Simulation summary

compound, space group, functional, remark, result, experiment
YCl, R-3m, r2SCAN+rVV10, -, mean Bader charge (Cl) -0.80 e, -
C8H9F8N4NiP, "C2/c, no. 15", r2SCAN+rVV10, -, mean electron effective mass 9.80 m_e, -
Ag2ScTi2S6, "P-31m, no. 162", DFT (r2SCAN), -, plasma frequency 1.40 eV; rms Fermi velocity 1.80 ×10⁵ m/s; resistivity times mean free path 47.3 ×10⁻¹⁶ Ω m²; lowest plasma frequency 0.55 eV; highest plasma frequency 1.67 eV; resistivity times mean free path along best axis 33.1 ×10⁻¹⁶ Ω m², -
AgTe2, "Pnnm, no. 58", r2SCAN+rVV10, "metallic, and in good metals electrons carry most of the heat", bulk over shear modulus 3.38; longitudinal sound speed 3.17 km/s; transverse sound speed 1.46 km/s; mean sound speed 1.64 km/s; Debye temperature 160 K; minimum lattice thermal conductivity 0.36 W/(m K), -
Ta2NbW3, "Cmmm, no. 65", DFT (r2SCAN), "metallic, and in good metals electrons carry most of the heat", bulk over shear modulus 3.42; longitudinal sound speed 4.59 km/s; transverse sound speed 2.11 km/s; mean sound speed 2.37 km/s; Debye temperature 276 K; minimum lattice thermal conductivity 0.75 W/(m K), -
Ti7Ga3, C2/m, DFT (r2SCAN), -, "electrons per atom (filled shells, Ti 3d) 2.9; band centre from the Fermi level (filled shells, Ti 3d) -1.32 eV; electrons per atom (filled shells, Ga 4s) 1.2; band centre from the Fermi level (filled shells, Ga 4s) -6.82 eV; electrons per atom (filled shells, Ga 4p) 2.7; band centre from the Fermi level (filled shells, Ga 4p) -2.51 eV", -
spinel MgRh2O4, -, DFT (r2SCAN), -, volume 11 Å³/atom, volume = 11.08 Å³/atom (diffraction)
Li4P2O7, "P-1, no. 2", DFT (r2SCAN), -, energy above hull 0.0 meV/atom; cohesive energy 5.08 eV/atom; density 2.37 g/cm³, -
CdWSbO6, "P4_2nm, no. 102", r2SCAN+U, -, nearest neighbours (W–O) 1.92 Å; nearest neighbours (Sb–O) 1.95 Å; nearest neighbours (Cd–O) 2.17 Å, -
Rb2Li2CeTe4, "C2/m, no. 12", r2SCAN+rVV10, -, energy above hull 17 meV/atom; cohesive energy 3.49 eV/atom; density 4.60 g/cm³; formation energy with spin-orbit coupling -1.348 eV/atom, -
Cs2NiU3O12, R-3m, r2SCAN+U, -, quadrupole coupling size (Ni) 0.431 MHz; highest NQR line (Ni) 0.216 MHz; field gradient Vzz (U) 29.9 ×10²¹ V/m²; field gradient's asymmetry (U) 0.07, -
BaPd2Sb2, "P2_1/m, no. 11", r2SCAN+rVV10, -, mean Bader charge (Ba) 1.28 e; mean Bader charge (Pd) -0.60 e; mean Bader charge (Sb) -0.04 e, -